Computed values

Q: What does optB88-vdW give for WTiS2Te2 (P-6m2)?
A: The V/N is 22.4 Å³ per atom.

Q: What does PET-OMat-S+D3(BJ) (machine-learned potential) give for SnGeO4 (Cmmm)?
A: The V/N is 11.0 Å³ per atom.

Task: estimate the r2SCAN+D3(BJ) result for LuAt3 (Cmcm).
Answer: V/N 42.2 Å³ per atom

Task: estimate the r2SCAN result for Sn4SSe3 (R-3m) (-3.6% uniaxial deformation along [1-100]).
Answer: V/N 26.2 Å³ per atom

Task: estimate the PBEsol result for AlGa3In3P7 (R3m).
Answer: V/N 22.4 Å³ per atom

When unstrained MoB (I41/amd) is measured, the volume is 10.23 Å³/atom (diffraction).
Q: What does MACE-MPA-0 (machine-learned potential) give for CrB-type MoB (biaxially strained by +3.6% in the (100) plane)?
A: The V/N is 10.8 Å³ per atom.

Task: estimate the r2SCAN result for Hg2Cd2SSe2Te (Amm2).
Answer: V/N 29.8 Å³ per atom

Q: What does PBEsol give for MgCd3SeTe3 (Pmm2) (-1% uniaxial strain along [010])?
A: The V/N is 32.1 Å³ per atom.

Task: estimate the BEEF-vdW result for BiSbSe2Te (P21/m) (at 1 GPa).
Answer: V/N 31.0 Å³ per atom

Task: estimate the r2SCAN result for Ga2HgSe2Te2 (C2).
Answer: V/N 29.5 Å³ per atom

As measured, MgCs2H4 (Pnma) has a volume of 23.59 Å³/atom (diffraction).
Task: estimate the SCAN0 result for MgCs2H4 (I4/mmm).
Answer: V/N 19.2 Å³ per atom

Task: estimate the PET-OMAD-S (machine-learned potential) result for GeSi6C7 (I-4m2).
Answer: V/N 10.6 Å³ per atom

Task: estimate the r2SCAN result for TaRb2FrO4 (I-42m) (biaxially strained by +1% in the (001) plane).
Answer: V/N 24.1 Å³ per atom

Task: estimate the PBEsol result for GaB2P3 (P3m1).
Answer: V/N 14.1 Å³ per atom

Q: What does r2SCAN+rVV10 give for Mo4S3Se3Te2 (P3m1)?
A: The V/N is 20.6 Å³ per atom.

Q: What does LDA give for Hf4RhIn (P4/mmm)?
A: The V/N is 19.3 Å³ per atom.

Task: estimate the MACE-MPA-0 (machine-learned potential) result for RhMnBaP2 (I-4m2).
Answer: V/N 19.9 Å³ per atom

Q: What does r2SCAN+SOC give for Nb6CN2 (P312)?
A: The V/N is 13.6 Å³ per atom.

Task: estimate the PET-OMAD-S+D3(BJ) (machine-learned potential) result for InCl2Br (C2/m).
Answer: V/N 26.4 Å³ per atom

Q: What does r2SCAN+D3(BJ) give for Ti2S2SeTe (P3m1)?
A: The V/N is 21.6 Å³ per atom.

Q: What does PBEsol give for Sn2Al2SeS3 (Fmm2)?
A: The V/N is 23.6 Å³ per atom.

Task: estimate the PBEsol result for GaTa2B (P63/mmc).
Answer: V/N 14.6 Å³ per atom

Task: estimate the r2SCAN result for Zn3Pt (I4/mmm).
Answer: V/N 13.9 Å³ per atom

Q: What does PET-OMat-S (machine-learned potential) give for MgGeP2 (P-4m2) (-1.5% uniaxial deformation along [100])?
A: The V/N is 22.3 Å³ per atom.

Q: What does rVV10 give for Sn2Ge2SSe3 (Pm) (biaxially strained by +2% in the (001) plane)?
A: The V/N is 27.0 Å³ per atom.

Q: What does LDA give for Al2In4NSbAs4 (Pm) (+1% uniaxial deformation along [100])?
A: The V/N is 24.4 Å³ per atom.

Task: estimate the PBEsol result for Al8P4As3Sb (P3m1) (-1.5% uniaxial deformation along [11-20]).
Answer: V/N 22.1 Å³ per atom

Task: estimate the AM05 result for AuCs2As (Cmcm).
Answer: V/N 36.7 Å³ per atom

Q: What does PBEsol give for V2TaGe6 (C222)?
A: The V/N is 14.8 Å³ per atom.

Q: What does PET-OMAD-S (machine-learned potential) give for Ga4P3As (P3m1)?
A: The V/N is 20.7 Å³ per atom.

Task: estimate the HSE06 result for LiAuH2 (R-3m) (-2% uniaxial strain along [11-20]).
Answer: V/N 10.7 Å³ per atom

Task: estimate the HSE06 result for Zr2HfCa3N6 (C2/m).
Answer: V/N 13.1 Å³ per atom